| Compound | Space group | Case | Theory | Remark | Result | lab value |
|---|---|---|---|---|---|---|
| Ag2PdH4 | I4/mmm | - | PET-OMAD-S (machine-learned potential) | doubtful: the cell is unstable against strain in DFT | stiffness matrix element C11 145.2 GPa; stiffness matrix element C12 37.18 GPa; stiffness matrix element C13 72.10 GPa; stiffness matrix element C33 126.2 GPa; stiffness matrix element C44 -7.29 GPa | - |
| ZrO2 | P42/nmc, tetragonal | - | r²SCAN | doubtful: two programs disagree under PBEsol; without LO-TO splitting | maximum zone-center phonon frequency (no LO-TO splitting) 647 cm-1 | highest zone-centre phonon = 648 cm⁻¹ (tetragonal, powder, Raman spectroscopy) |
| B2 AuY | Pm-3m, cubic | - | revPBE | - | near-Fermi-level density of states (DOS, window half-width ≈ 0.2 eV) 0.601 states/eV per atom; average vF 6.022 10⁵ m/s | - |
| HfCo2 | Fd-3m, cubic | - | AM05 | - | magnetic moment 0.19 Bohr magnetons per atom | - |
| LiInS2 | R3m, rhombohedral | - | PET-OMat-S (machine-learned potential) | - | lowest zone-center optical phonon frequency (negative if imaginary) 60.95 cm-1 | - |
| NaYbS2 | R-3m, rhombohedral | - | PET-OMat-S (machine-learned potential) | - | volume per atom 22.2 Å³/atom | volume = 22.07 Å³/atom (diffraction) |
| CaLaSn6 | P4/mmm, tetragonal | -2% biaxial strain in the (110) plane | PET-OMAD-S (machine-learned potential) | - | volume per atom 25.6 Å³/atom | - |
| RhO2 | - | 2D slab | GGA-PBE | without LO-TO splitting | maximum zone-center phonon frequency (no LO-TO splitting) 528 cm-1 | - |
| Nb2WTaO8 | Pmmm, orthorhombic | on the lattice of Nb2WVO8 | GGA-PBEsol | - | theoretical band-gap energy 0.00 eV | - |
| pyrochlore Y2Mn2O7 | - | spins ferromagnetic | PBEsol+U | - | maximum local spin moment 2.992 μ_B | - |
| anatase (TiO2) | - | at 4.5 GPa | GGA-PBE | - | lowest zone-center optical phonon frequency (negative if imaginary) 134.8 cm-1; ε∞ (isotropic average) 6.690; n_avg (long-wavelength limit, mean over directions) 2.587; birefringence Δn (ne − no) -0.117 | TiO2 (anatase, I41/amd) at ambient pressure: electronic permittivity = 6.25 (at 600 nm), refractive index = 2.5, size of the birefringence = 0.073 (at 589 nm) |
| HgCdSeTe | R3m, rhombohedral | - | r²SCAN | doubtful: it includes the strain energy of another functional's geometry | ΔHf -0.25 eV per atom | - |
| zinc-blende InP | F-43m | - | SCAN | without LO-TO splitting | maximum zone-center phonon frequency (no LO-TO splitting) 295 cm-1 | highest zone-centre phonon = 304 cm⁻¹ (at room temperature, by Raman scattering, on a single crystal) |
| W3MoSe8 | Pmm2, orthorhombic | - | SCAN | doubtful | effective mass of electrons 0.73 m_0 | - |
| LaScGeI2 | - | 2D slab | GGA-PBEsol | doubtful | electron affinity (EA) 4.53 eV | - |
| CsCl-type TiRu | - | - | GGA-PBE | - | bulk modulus 217 GPa | - |
| BiAlPAs | R3m, rhombohedral | - | r²SCAN | - | volume per atom 27.3 Å³/atom | - |
| In6P5As | P3m1, trigonal | - | revPBE | - | hole conductivity effective mass (directional harmonic mean) 0.131 m_0 | - |
| Ru4PbSi3 | R3, rhombohedral | - | GGA-PBEsol | - | ΔHf -0.25 eV per atom | - |
| Ta2NbRu3 | P4/mmm | - | r²SCAN | - | ΔHf -0.34 eV per atom | - |
| 4H-Ge | - | +1.2% biaxial strain in the (0001) plane | GGA-PBE | - | lowest zone-center optical phonon frequency (negative if imaginary) 46.33 cm-1 | - |
| Hg2ZnTe3 | C2 | - | r2SCAN+D3(BJ) | - | theoretical direct gap Eg,dir 1.159 eV | - |
| Sn2SeS3 | - | 2D slab | GGA-PBE | - | lowest zone-center optical phonon frequency (negative if imaginary) 65.07 cm-1 | - |
| La3Ge2N3O4 | Immm, orthorhombic | on the lattice of La3Ti2N3O4 | GGA-PBE | - | mean nearest-neighbor separation 2.156 Å; Ge-site bond length averaged over the 5 nearest neighbours 1.966 Å | - |